Computed values

rhombohedral GeSe, (11-20) facet, d_slab = 15.7 Å; HSE06@PBE; calculated energy band gap: 0.88 eV; vs lab value: bulk GeSe (orthorhombic, Pnma): band gap 1.1 eV (indirect)
trigonal CdMgSe2 (No. 156), (11-20) facet, d_slab = 8.5 Å; DFT-PBEsol; calculated energy band gap: 2.03 eV
hexagonal BN (No. 187), 2D sheet, 1 monolayer; DFT (LDA); calculated energy band gap: 4.61 eV; vs lab value: BN (P-6m2): optical gap 6.15 eV (nanostructure, 1 layer, 4 K, deep-UV reflectance contrast)
AlSb (F-43m); GW (G0W0 from PBE); calculated energy band gap: 1.65 eV; vs lab value: band gap 1.6 eV
rhombohedral Bi2Se3; DFT (LDA) (remark: doubtful: the gap is so narrow that the bands may be crossed or inverted); calculated energy band gap: 0.04 eV; vs lab value: band gap 0.27 eV (tetradymite, 298 K)
cubic ZnCd3Te4 (No. 215); DFT-PBEsol; calculated energy band gap: 0.83 eV
tetragonal Cu2BrCl (No. 115); GFN1-xTB (tight binding); calculated energy band gap: 1.93 eV
hexagonal Lu2O3, (0001) facet, d_slab = 17.2 Å; HSE06@PBE; calculated energy band gap: 5.64 eV; vs lab value: bulk Lu2O3 (cubic, Ia-3): band gap 5.8 eV
rhombohedral SrCaF4 (No. 166), (11-20) facet, d_slab = 5.9 Å; RPBE+D3; calculated energy band gap: 5.12 eV
Nb2CN (P-6m2), (11-20) surface, 4.5 Å film; optB88-vdW; calculated energy band gap: 0.00 eV
monoclinic Cd2As3I (No. 15); HSE06@PBE; calculated energy band gap: 1.37 eV
trigonal Mo3TaN4 (No. 164); DFT-PBEsol; calculated energy band gap: 0.00 eV